Calculated properties

GGA-PBEsol run on La3Au2Cu4 [C2/m], neutral Au vacancy, 27-atom cell finished: density of states within about 0.4 eV of the Fermi energy = 0.701 states/eV per atom
HSE06 hybrid DFT run on BaZn3Ga4 [P4/mmm], Cd substituting for Ga, 1 in 16 finished: density of states within about 0.4 eV of the Fermi energy = 0.340 states/eV per atom
r2SCAN meta-GGA run on Hf3ZnGa3 [C2/m] finished: density of states within about 0.4 eV of the Fermi energy = 0.450 states/eV per atom
r2SCAN meta-GGA run on tetragonal Pd12ScZr3 [P4/mmm] finished: density of states within about 0.4 eV of the Fermi energy = 0.100 states/eV per atom
GGA-PBEsol run on orthorhombic TaTiW14 [Cmmm], neutral He(i) center, 32-atom cell (remark: doubtful: the cell isn't fully relaxed) finished: density of states within about 0.4 eV of the Fermi energy = 0.414 states/eV per atom
DFT-LDA run on hexagonal vanadium diboride, La(V) center, 1 in 8 finished: density of states within about 0.4 eV of the Fermi energy = 0.483 states/eV per atom
GGA-PBEsol run on Mn2Fe2Ni3 [I4mm] (remark: doubtful) finished: density of states within about 0.4 eV of the Fermi energy = 1.226 states/eV per atom, spin polarization ratio near the Fermi energy = 9.87 %, largest atomic spin magnetic moment = 2.425 μ_B
HSE06 hybrid DFT run on tetragonal GeNi2Pd2Si [P4mm], Au(Ni) center, 1 in 8 finished: density of states within about 0.4 eV of the Fermi energy = 0.219 states/eV per atom
HISS run on tetragonal HfIr9Sc2 [P4/mmm] finished: density of states within about 0.4 eV of the Fermi energy = 0.604 states/eV per atom
r²SCAN+D3(BJ)-ATM run on monoclinic CuGa2Sc2 [C2/m] finished: density of states within about 0.4 eV of the Fermi energy = 0.583 states/eV per atom
r2SCAN meta-GGA run on γ-iron, Co(Fe) center, 12.5% Co finished: density of states within about 0.4 eV of the Fermi energy = 0.911 states/eV per atom, spin polarization ratio near the Fermi energy = -72.09 %, total magnetic moment per cell = 21.4 μ_B, largest atomic spin magnetic moment = 2.907 μ_B
AM05 run on L21 AlCo2Ta finished: density of states within about 0.4 eV of the Fermi energy = 0.642 states/eV per atom, spin polarization ratio near the Fermi energy = -7.83 %, largest atomic spin magnetic moment = 0.905 μ_B; vs measured: ordered moment = 0.75 μB (for Co)